Sb₂Se₂S (No. 12); HSE06+D3(BJ) (remark: doubtful: the gap is so narrow that the bands may be crossed or inverted); calculated band gap: 0.06 eV [lab value: Sb2Se2S (alloy, Pnma): band gap 1.25 eV (nanostructure, optical absorption)]
tantalum monoarsenide (No. 71); AM05; cell volume per atom: 17.3 Å3/atom
Sn₃PbSi₂ (No. 44), on the lattice of Sn3GeSi2; optB88-vdW; density of states within about 0.2 eV of the Fermi energy: 0.053 states/eV per atom
Cs₂Ag₂TiTe₄ (No. 21); HSE06; calculated E_g (direct): 2.019 eV
RhPtGe (No. 216); SCAN; calculated band gap: 0.00 eV
Mo₂PdSi₃ (No. 38), on the lattice of Mo2GeSi3; r2SCAN; lowest zone-centre optic mode frequency (negative when imaginary): 42.38 cm^-1
Cd₂Zn₂S₃Te (No. 38), at 4 GPa; PBEsol; cell volume per atom: 22.6 Å3/atom
Nb2NiSi2 (Immm); optPBE-vdW; cell volume per atom: 14.5 Å3/atom
lutetium monosilicide (No. 63); HISS; density of states within about 0.2 eV of the Fermi energy: 0.350 states/eV per atom; Fermi-surface average of v_F: 6.454 10⁵ m/s
Cs2K2Cd4As3P (Cm); r2SCAN; mean bond length at the P site for 3-fold coordination: 2.571 Å; mean bond length at the As site for 3-fold coordination: 2.625 Å
TlSe-type InGaTe₂ (No. 140); PET-OMAD-S (machine-learned potential); cell volume per atom: 28.4 Å3/atom
Rb₂GeF₄Br₂ (No. 139), +2.25% biaxial strain in the (100) plane; PBEsol+D3(BJ); calculated E_g (direct): 3.942 eV
Ba₂CuNiO₄ (No. 12), -3% biaxial strain in the (001) plane, other dimensions held; PBEsol+DMFT; largest long-lived d-shell local moment in the paramagnetic state: 0.797 μ_B; maximum short-time (τ = 0) d-shell moment: 0.929 μ_B
InGaSTe (No. 164); LDA; lowest zone-centre optic mode frequency (negative when imaginary): 21.34 cm^-1
PtPdSi4 (P4/mmm), at 15 GPa; PBEsol; cell volume per atom: 14.6 Å3/atom
La₂Ga₂TeSe₃ (No. 6); PET-OMAD-S (machine-learned potential) (remark: without LO-TO splitting); ω_max(Γ): 192 cm^-1